Computed values

Compound  Symmetry  System  Functional  Remark  Result  expt.
monoclinic Co1 Cu1 Zr2  Pm  -0.75% [001] uniaxial strain  DFT-PBEsol  -  volume 16.4 Å³ per atom  -
cubic Ni1 Si1 Ta1  F-43m  -  DFT-PBEsol  without LO-TO splitting  highest zone-center phonon 309 cm⁻¹  -
tetragonal Cd1 S2 Sn1  P4/mmm  +2% [100] uniaxial strain  DFT (r2SCAN)  -  lattice constant c 5.608 Å; density 5.469 g/cm³; mean distance to the nearest neighbour 2.804 Å; shortest distance from Sn to its first shell of neighbours 2.804 Å; longest distance from Sn to its first shell of neighbours 2.828 Å; mean transverse strain -0.666 %  -
rhombohedral C1 In1 N1 Ti1  R3m  -  DFT (r2SCAN)  doubtful: it includes the strain energy of another functional's geometry  formation energy -0.27 eV per atom  -
cubic BaTiO3  Pm-3m  +4.5% [001] uniaxial strain  hybrid DFT (HSE06)  -  calculated smallest direct gap 3.215 eV  unstrained BaTiO3 (Pm-3m): band gap 3.41 eV (thermal gap from high-temperature equilibrium conductivity (above 600 C), conductivity minimum vs PO2)
FeBr3  R-3  -  rVV10  -  volume 27.1 Å³ per atom  -
trigonal Ag1 I3 K2  P-3m1  -  DFT (r2SCAN)  doubtful  hole mass (harmonic mean over directions) 1.256 m_e  -
wurtzite AlN  P63mc  +2.4% biaxial strain in the (11-20) plane, other dimensions held  PET-OMat-S (machine-learned potential)  without LO-TO splitting  highest zone-center phonon 674 cm⁻¹  AlN (F-43m): highest zone-centre phonon 646 cm⁻¹ (film, infrared spectroscopic ellipsometry)
cubic perovskite CsPbF3  -  uniaxial ε_[001] = +1%, ε⊥ = 0  DFT-PBEsol  -  mean distance to the nearest neighbour 2.606 Å; shortest distance from Pb to its first shell of neighbours 2.402 Å; longest distance from Pb to its first shell of neighbours 2.426 Å  -
beta-Ga2O3  -  -  r²SCAN+D4  -  calculated smallest direct gap 3.130 eV  smallest direct gap 4.9 eV (β, ARPES)
zinc-blende ZnSe  F-43m  +2% biaxial strain in the (111) plane, other dimensions held  PBE0  -  calculated smallest direct gap 2.425 eV  unstrained ZnSe (F-43m): band gap 2.7 eV (bulk)
Al6P2As3Sb  Cm  -  PET-MAD-S 1.6 (machine-learned potential)  without LO-TO splitting  highest zone-center phonon 397 cm⁻¹  -